First-principles data

## Sc3Mn2Ag [P4/mmm]
PET-OMat-S (machine-learned potential) results
shear modulus (Hill average): 31.75 GPa
Young's modulus (Hill average): 81.26 GPa
elastic constant C11: 101.5 GPa
elastic constant C12: 38.55 GPa
elastic constant C13: 50.53 GPa
elastic constant C33: 73.88 GPa

## MnAuSe4 [P2/m], spins 120° spiral
DFT-LDA results
density of states within about 0.4 eV of the Fermi level: 0.523 states/eV per atom
largest spin moment on one atom: 2.046 μB
energy relative to the parallel start: 72.87 meV per Mn atom

## Na2CN2 [C2/m]
hybrid DFT (HSE06) results
computed smallest direct gap: 4.432 eV

## Heusler TiCo2Al [Fm-3m]
PBEsol+SOC results
density of states within about 0.2 eV of the Fermi level: 0.493 states/eV per atom
largest spin moment on one atom: 0.572 μB
largest orbital moment on one atom, in size: 0.014 μB
experimental value: ordered moment 0.35 μB (for Co)

## Ta6NiAl [Pm-3]
PET-OMat-S (machine-learned potential) results
formation energy: -0.12 eV per atom

## BeSiSb2 [Aem2]
DFT (r2SCAN) results
hole mass (harmonic mean over directions): 0.187 m_e
energy relative to the I-42d order: 27.44 meV/atom

## VCoGe2 [P4/nmm], +1% biaxial strain in the (001) plane
MS1 results
density of states within about 0.2 eV of the Fermi level: 0.652 states/eV per atom

## C10H16N2O3Se4 [C2/c]
rVV10 results
lowest optical phonon at the zone centre (negative if imaginary): 12.84 cm⁻¹

## orthorhombic Cu2GeSe3, +0.75% uniaxial strain along [010]
DFT (PBEsol) results
volume: 21.4 Å³ per atom
experimental value: unstrained Cu2GeSe3 (Cc): volume 21.48 Å³/atom (293 K, diffraction)

## Fe2Pd12ZnHg [I4/mmm], spins alternating (101) planes
SOGGA11 results
density of states within about 0.4 eV of the Fermi level: 1.018 states/eV per atom
largest spin moment on one atom: 3.218 μB

## Ag2MoBr6 [R-3]
r2SCAN+rVV10 results
magnetic moment: 0.22 μB per atom

## Co3CuAl2 [P3m1], at 4.5 GPa
MACE-MPA-0 (machine-learned potential) results
volume: 11.7 Å³ per atom

## Hf4Mn [I4/m]
MACE-MPA-0 (machine-learned potential) results
formation energy: -0.05 eV per atom

## urea (CH4N2O), at 2 GPa
CHGNet 0.3.0+D3(BJ) (machine-learned potential) results
lowest optical phonon at the zone centre (negative if imaginary): -65.21 cm⁻¹

## Sc3N [R-3c], -0.5% biaxial strain in the (10-10) plane
DFT (r2SCAN) results
density of states within about 0.2 eV of the Fermi level: 1.153 states/eV per atom
energy relative to the unstrained cell: 0.572 meV/atom
mean in-plane stress, positive in tension: -0.929 GPa

## HfSnTe4 [C2/m]
MACE-MPA-0 (machine-learned potential) results
remark: doubtful: it includes the strain energy of another functional's geometry
formation energy: -0.48 eV per atom

## LuAu2 [P6/mmm]
WC results
volume: 20.2 Å³ per atom

## Eu3Sn2Se2Te3 [C2/m]
DFT (PBEsol) results
magnetic moment: 2.10 μB per atom

## Sr2SbI [R-3m]
hybrid DFT (HSE06) results
computed band gap: 1.85 eV

## Sn3Sc6Te11Se [Cm]
hybrid DFT (HSE06) results
computed smallest direct gap: 1.146 eV

## YReNi4 [F-43m]
MACE-MPA-0 (machine-learned potential) results
volume: 13.9 Å³ per atom

## Al8C2S7O [Cm], +1.5% biaxial strain in the (010) plane
MACE-MPA-0 (machine-learned potential) results
energy relative to the unstrained cell: 2.827 meV/atom
mean in-plane stress, positive in tension: 1.552 GPa

## Co2Pt [P-3m1]
DFT (PBEsol) results
density of states within about 0.2 eV of the Fermi level: 0.833 states/eV per atom
mean Fermi velocity: 4.095 10⁵ m/s
spin polarisation near the Fermi level: -59.22 %
largest spin moment on one atom: 1.753 μB

## C20H10I8O4 [P-1]
DD-PBE0 results
computed smallest direct gap: 3.589 eV

## WPt7 [Fm-3m]
hybrid DFT (HSE06) results
Poisson's ratio (Hill average): 0.393
longitudinal speed of sound in a polycrystal: 4.246 km/s
transverse speed of sound in a polycrystal: 1.784 km/s
elastic Debye temperature: 242.7 K

## Sr2Ca2MgCdP4 [Cm], +2% uniaxial strain along [100]
evGW0@PBEsol results
computed band gap: 2.02 eV

## SnHg2Zn2S5 [C222_1]
DFT-LDA results
remark: doubtful: the gap is so narrow that the bands may be inverted
electron effective mass: 0.49 electron masses

## Bi2S2Se [R3m]
LDA (VWN) results
computed smallest direct gap: 0.384 eV

## Na2AgBiS4 [P2]
AM05 results
density of states within about 0.4 eV of the Fermi level: 0.418 states/eV per atom

## WRhNi2 [I4/mmm], -1% biaxial strain in the (100) plane
MACE-MPA-0 (machine-learned potential) results
energy relative to the unstrained cell: 2.997 meV/atom
mean in-plane stress, positive in tension: -3.797 GPa

## C6H6INO [P21]
HSE06+D3 results
computed band gap: 4.49 eV

## W2CoAg4Cu [P4/mmm]
PBEsol+DMFT results
largest lasting moment of a d shell in the paramagnet: 0.455 μB
largest instantaneous moment of a d shell: 1.577 μB
mass enhancement of the quasiparticles: 1.159